DFT results

formula & space group & system & functional & remark & result & experiment \\
\hline
GeSi11 & Cm & neutral Si vacancy (site 9 of 11), 36-atom cell, Ge-rich & PBEsol & doubtful & energy of formation 2.93 eV & - \\
tungsten mononitride(10-10) & P6_3/mmc & 4.9 Å thick & PET-MAD-S 1.6 (machine-learned potential) & - & specific surface energy 0.81 J m-2 & - \\
WSSe & R3m & sheet, 1 layer & HSE06@PBE & - & calculated E_g 2.36 eV & WSSe (R3m): optical gap 1.77 eV (film, 1 layer, 295 K, micro-photoluminescence peak) \\
Ga1 In2 P3(100) & I-4m2 & 8.1 Å thick & r2SCAN & - & calculated minimum direct band gap 1.673 eV & - \\
ordered GeS0.5Se0.5 & P2_1/m & 2D slab, 2 layers thick & rev-vdW-DF2 & - & average nearest-neighbour interatomic distance 2.478 Å; z_max − z_min of the atomic positions 8.169 Å; mean interlayer spacing ⟨d⟩ 5.476 Å & - \\
CaMn5S6 & C2/m & - & PBE & not the ground state & minimum interatomic distance 2.527 Å & - \\
ordered Sc0.6Al0.4N(100) & C2/m & 3.5 Å thick & PBE & - & VBM depth below vacuum 4.82 eV & - \\
Na3 Sb1 Se3 & P2_13 & - & PBE & - & unit cell dimension a 9.074 Å & a = 9.023 Å (single crystal, 123 K, single-crystal X-ray diffraction) \\